Computed values

formula; space group; method; remark; formation energy [eV/atom]; observed
dihafnium nitride; P-3m1, no. 164; r2SCAN; -; -1.36; -
Nb4CN3; P-3m1; r2SCAN+SOC; -; -1.15; -
Co1 Cr1 Si1 Ti1; F-43m, no. 216; RPA@PBEsol; doubtful: it includes the strain energy of another functional's geometry; -0.34; -
Al3 Ru1 Sn2 Ti3; P-62m, no. 189; r2SCAN+rVV10; doubtful: it includes the strain energy of another functional's geometry; -0.37; -
Au1 Cu2 La1; R3m, no. 160; HSE06; -; -0.37; -
Al2 Ga2 Y1; I4/mmm, no. 139; N12; -; -0.34; -
Be1 Ca1 H1 Sb1; P3m1, no. 156; PBEsol; -; -0.61; -
C6 Ti5 V1; P-3m1, no. 164; r2SCAN+rVV10; -; -0.99; -
Na1 S2 Sc1; R-3m, no. 166; r2SCAN+D3(BJ); doubtful: it includes the strain energy of another functional's geometry; -1.81; -
K1 Li1 S1; P6_3/mmc, no. 194; MACE-MPA-0 (machine-learned potential); -; -1.18; -
hafnium(IV) silicate; P6_3mc, no. 186; PBEsol; -; -3.05; HfSiO4 (I41/amd): formation enthalpy = -2050 kJ/mol (powder, 298 K, drop solution calorimetry)
Ta2Ti2GeSi; P4mm; PBEsol; -; -0.56; -